| Crystal | Space group | Case | Theory | Remark | Result | lab value |
|---|---|---|---|---|---|---|
| C2H2Cl4 | P21/c, #14 | - | r2SCAN+D3(BJ) | doubtful | electron effective mass 6.57 mₑ | - |
| LaAu2Li2 | I4/mmm, #139 | -0.8% equibiaxial strain in (001) | r2SCAN meta-GGA | - | a-axis lattice constant 3.981 Å; c lattice constant 13.26 Å; density ρ 8.643 g/cm3; mean nearest-neighbour distance 2.807 Å; shortest bond length from Li to its first coordination sphere 2.715 Å; longest center-to-vertex distance in the Li coordination polyhedron 2.815 Å | - |
| tungsten silicide | Pnma, #62 | (001) biaxial strain, ε_∥ = +1.6%, ε_⊥ = 0 | r2SCAN meta-GGA | - | N(E) within ~0.4 eV of E_F 0.094 states/eV per atom; energy difference ΔE with respect to the unstrained lattice 10.91 meV per atom; average in-plane normal stress (+ tensile, − compressive) 7.424 GPa | - |
| PdInF6 | C2/m, #12 | - | rev-vdW-DF2 | doubtful: the average over energy may be far from the value at the Fermi level itself, and can even change the other way | N(E) within ~0.2 eV of E_F 0.635 states/eV per atom | - |
| CsHgScCl6 | P312, #149 | - | HSE06 hybrid DFT | - | computed bandgap energy 4.0 eV | - |
| HgPb4SSe4 | I4/m, #87 | - | r2SCAN meta-GGA | - | density ρ 8.204 g/cm3; mean nearest-neighbour distance 2.879 Å; a-axis lattice constant 9.512 Å; c lattice constant 6.162 Å; average Hg-site bond length (6 nearest neighbors) 2.930 Å | - |
| NaC9H7O7 | P-1, #2 | -1.5% strain along [001], no Poisson relaxation | HSE06 hybrid DFT | doubtful | hole effective mass m_h* harmonically averaged over directions 2.382 mₑ | - |
| Mo5Ge3 | I4/mcm | - | PET-OMAD-S (machine-learned potential) | - | atomic volume 15 Å³ per atom | - |
| Ir2Cu2Al3 | I4mm, #107 | - | PET-OMat-S (machine-learned potential) | - | formation energy per atom -0.5 eV/atom | - |
| Ba3MgFe2O9 | P-3m1, #164 | - | PET-OMat-S (machine-learned potential) | - | atomic volume 13 Å³ per atom | - |
| In2CoNi9 | P4/mmm | - | r2SCAN meta-GGA | - | atomic volume 12 Å³ per atom | - |
| Zn2HgS2Te | Cm, #8 | constrained to the Cd2HgS2Te lattice | DFT (PBEsol) | - | mean nearest-neighbour distance 2.529 Å; average Zn-site bond length (4 nearest neighbors) 2.573 Å | - |
| RbNCO | R3m | - | HSE06 hybrid DFT | - | lowest optical-branch frequency at the BZ center (negative for an imaginary mode) 97.53 cm⁻¹ | - |
| YZrTiNi9 | R3m, #160 | -2% equibiaxial strain in (0001) | HISS | - | N(E) within ~0.4 eV of E_F 0.552 states/eV per atom | - |
| Ta3Al | P4/mmm, #123 | - | r2SCAN+rVV10 | - | atomic volume 17 Å³ per atom | - |
| LuAuSi | P-6m2, #187 | +0.75% uniaxial deformation along [0001] | r2SCAN meta-GGA | - | atomic volume 19 Å³ per atom | unstrained LuAuSi (P-6m2): volume 18.79 Å³/atom (diffraction) |
| VPtS2Se2 | Pm, #6 | - | r2SCAN+SOC | - | computed bandgap energy 0.0 eV | - |
| Fe6GaGe2 | P-62m | - | DFT (PBEsol) | - | formation energy per atom -0.1 eV/atom | - |
| C20H8Cl4N2 | P21/c | at 1 GPa | r2SCAN+D3(BJ) | without LO-TO splitting | top zone-centre optical mode 3235 cm⁻¹ | - |
| MnFe5Ga4 | P4/mmm, #123 | - | DFT (PBEsol) | - | formation energy per atom -0.1 eV/atom | - |
| MnCo4Pd4 | I4/mmm | - | DFT (PBEsol) | - | bulk elastic modulus 191 GPa | - |
| iodine azide | Cmc21, #36 | external pressure of 4 GPa | rev-vdW-DF2 | - | hole effective mass m_h* harmonically averaged over directions 3.198 mₑ | - |
| Er2Pt2In | P4/mbm, #127 | - | DFT (PBEsol) | - | density ρ 13.15 g/cm3; mean nearest-neighbour distance 2.842 Å; a-axis lattice constant 7.562 Å; c lattice constant 3.708 Å; average Er-site bond length (6 nearest neighbors) 2.907 Å | - |
| Pb2Mg2SSe3 | P4mm, #99 | (110) biaxial strain, ε_∥ = +3%, ε_⊥ = 0 | HSE06 hybrid DFT | - | computed bandgap energy 1.4 eV | - |
| Be2Ag4SiGeS8 | Amm2, #38 | - | r2SCAN meta-GGA | - | electron effective mass 0.31 mₑ | - |
| antiperovskite Sr3SnO | - | - | HSE06 hybrid DFT | - | computed lowest direct bandgap 0.225 eV | - |
| CdNbF6 | Fm-3m, #225 | - | r2SCAN meta-GGA | - | density ρ 3.573 g/cm3; mean nearest-neighbour distance 2.011 Å; a-axis lattice constant 8.404 Å; average Cd-site bond length (6 nearest neighbors) 2.222 Å | - |
| Y6Ag4AlGa | C2/m, #12 | +1.6% equibiaxial strain in (010) | r2SCAN meta-GGA | - | atomic volume 24 Å³ per atom | - |
| BiO2 | P42/mnm | - | DFT (PBEsol) | - | N(E) within ~0.2 eV of E_F 0.380 states/eV per atom; G_VRH 47.83 GPa; polycrystalline Young's modulus (Hill) 128.2 GPa; ΔE relative to C2/c 52.45 meV per atom; Poisson's ratio (Voigt–Reuss–Hill average) 0.340 | - |
| BiTeSe3 | P21/m | - | r2SCAN meta-GGA | - | formation energy per atom -0.1 eV/atom | - |
| cobalt disilicide | Pnnm, #58 | - | DFT (PBEsol) | - | formation energy per atom -0.3 eV/atom | CoSi2 (Fm-3m): formation enthalpy -24.6 kcal/mol (298 K) |
| C2H6IBi | Pbca | - | PET-OMAD-S+D3(BJ) (machine-learned potential) | - | atomic volume 13 Å³ per atom | - |